Calculated properties

Task: estimate the r2SCAN+D3(BJ) result for CuBiO2 (P21/m).
Answer: Voigt–Reuss–Hill shear modulus 23.59 GPa, Hill-averaged Young's modulus 62.22 GPa, Poisson's ratio from the Hill-averaged bulk and shear moduli 0.319, speed of sound (longitudinal, polycrystalline) 3.322 km s⁻¹ and transverse acoustic velocity v_T in polycrystalline form 1.714 km s⁻¹

Task: estimate the HSE06 result for OsGa2 (Fddd).
Answer: atomic volume 14.1 Å³/atom

Q: What does HISS give for TiCr2AlC2 (P63/mmc) (+1% uniaxial strain along [0001])?
A: The theoretical band-gap energy is 0.00 eV.

Task: estimate the PBEsol result for Cu₂UP₂O₁₀ (C2/m).
Answer: atomic volume 13.1 Å³/atom

Task: estimate the PET-OMat-S (machine-learned potential) result for W₃CrC₂N₂ (P3m1).
Answer: atomic volume 9.9 Å³/atom

Task: estimate the r2SCANh result for MgCdSi2As4 (I-4).
Answer: atomic volume 23.5 Å³/atom

Task: estimate the SevenNet-0 (machine-learned potential) result for In3S4 (Fd-3m) (+1% biaxial strain in the (001) plane).
Answer: strain energy 0.245 meV atom⁻¹ and mean in-plane stress σ_∥ (positive = tensile) 0.133 GPa

Q: What does PET-MAD-S 1.6 (machine-learned potential) give for ZrPo (P6₃/mmc)?
A: The lowest optical phonon frequency at Γ (imaginary shown as negative) is 76.44 1/cm.

Q: What does PET-OMat-S (machine-learned potential) give for orthorhombic SZO (Pnma) (+3% biaxial strain in the (100) plane, other dimensions held)?
A: The strain energy is 25.68 meV atom⁻¹ and the mean in-plane stress σ_∥ (positive = tensile) is 9.065 GPa.

Q: What does HSE06 give for Eu2In6Cd (P-3m1)?
A: The atomic volume is 27.6 Å³/atom.

Task: estimate the PBE0 result for beryllium oxide (Fm3̄m).
Answer: atomic volume 5.9 Å³/atom
When BeO (P63mc) is measured, the volume is 6.90 Å³/atom (diffraction).

Q: What does r2SCAN+D3(BJ) give for C6H8N2O3 (C2/c) (at 3 GPa)?
A: The length of lattice vector a is 18.01 Å, the lattice constant b is 3.360 Å, the c is 19.62 Å, the mass density is 1.775 g/cc, the mean nearest-neighbour (NN) spacing is 1.097 Å and the shortest N–X distance (X in the first shell) is 1.025 Å.
When C6H8N2O3 (C2/c) is measured, a = 18.747, b = 3.813, c = 20.481 Å (single crystal, 298 K, single-crystal X-ray diffraction, on the paper's own axes).

Task: estimate the PBEsol0 result for alpha-zinc pyrovanadate.
Answer: theoretical band-gap energy 4.98 eV

Task: estimate the PBEsol result for cesium scandium bromide (Cs₂ScBr₅) (P4/mmm) (remark: doubtful).
Answer: hole effective mass (harmonic mean over directions) 1.149 m0

Task: estimate the PBEsol result for ErRu2GaC (Cmcm).
Answer: atomic volume 15.3 Å³/atom

Q: What does LDA give for Tl₂TeO₄ (I4/mmm)?
A: The CBM effective mass is 0.54 m0.

Task: estimate the PET-OMat-S (machine-learned potential) result for Ti4Ru3 (R-3).
Answer: atomic volume 14.9 Å³/atom

Task: estimate the PBEsol+D3(BJ) result for zinc gallium bismuth oxide (Zn₂GaBiO₆) (R3).
Answer: E_f -1.41 eV atom⁻¹

Q: What does r2SCAN give for UPb₂P₂O₁₀ (C2/m)?
A: The E_f is -2.43 eV atom⁻¹.

Task: estimate the PBEsol result for Hg2Cd5S4Se3 (R3m).
Answer: theoretical band-gap energy 0.00 eV

Task: estimate the r2SCAN result for Au4MnTe4 (I-42m).
Answer: DOS within ~0.2 eV of E_F 0.424 states/eV per atom, spin polarization P close to the Fermi level 22.12 % and maximum site-projected spin moment 4.365 Bohr magnetons

Task: estimate the HSE06+D3(BJ) result for C₂₂H₈NiO₆S₁₂ (P2₁/c) (at 1.5 GPa) (remark: doubtful: the result may have an error that comes from the set-up or the analysis).
Answer: hole effective mass (harmonic mean over directions) 1.601 m0

Q: What does evGW0@PBEsol give for hafnium tin platinum sulfide (HfSn₂PtS₈) (P3m1) (+3.6% biaxial strain in the (0001) plane)?
A: The theoretical smallest direct gap is 2.044 eV and the 50th-percentile optical transition energy is 5.173 eV.

Q: What does PBEsol give for molybdenum arsenide (Mo₂As₃) (C2/m)?
A: The atomic volume is 16.9 Å³/atom.

Q: What does rSCAN give for Rb₃SbSeTe₃ (R3m)?
A: The theoretical band-gap energy is 1.00 eV.

Q: What does HSE06 give for Ti4PdPtNi2Si4 (Pm)?
A: The theoretical smallest direct gap is 1.121 eV and the hole effective mass (harmonic mean over directions) is 0.965 m0.

Task: estimate the rSCAN result for Al2B4PAs5 (Cm).
Answer: theoretical band-gap energy 0.77 eV

Task: estimate the PBEsol result for Ca5Au4Tl (P4/mmm).
Answer: E_f -0.69 eV atom⁻¹

Q: What does r2SCAN give for NiAl3 (Pmmm) (-1.6% biaxial strain in the (010) plane)?
A: The length of lattice vector a is 2.721 Å, the lattice constant b is 3.677 Å, the c is 5.394 Å, the mass density is 4.297 g/cc, the mean nearest-neighbour (NN) spacing is 2.596 Å and the shortest Ni–X distance (X in the first shell) is 2.615 Å.
Experiment gives unstrained NiAl3 (ε, Pnma) a density of 3.95 g/cm³.

Task: estimate the HSE06 result for magnesium scandium selenide (P4̄2m).
Answer: CBM effective mass 1.31 m0

Q: What does PET-OMat-S (machine-learned potential) give for the Hf-Ni compound Hf₄Ni (Ibam)?
A: The Voigt–Reuss–Hill shear modulus is 31.16 GPa, the Hill-averaged Young's modulus is 85.17 GPa, the Poisson's ratio from the Hill-averaged bulk and shear moduli is 0.367, the speed of sound (longitudinal, polycrystalline) is 3.387 km s⁻¹, the transverse acoustic velocity v_T in polycrystalline form is 1.555 km s⁻¹ and the θ_D from the mean sound velocity is 192.5 K.

Q: What does PET-MAD-S 1.6 (machine-learned potential) give for wurtzite magnesium telluride?
A: The stiffness matrix element C44 is 11.62 GPa, the Poisson's ratio from the Hill-averaged bulk and shear moduli is 0.330, the speed of sound (longitudinal, polycrystalline) is 3.765 km s⁻¹, the transverse acoustic velocity v_T in polycrystalline form is 1.896 km s⁻¹ and the θ_D from the mean sound velocity is 195.7 K.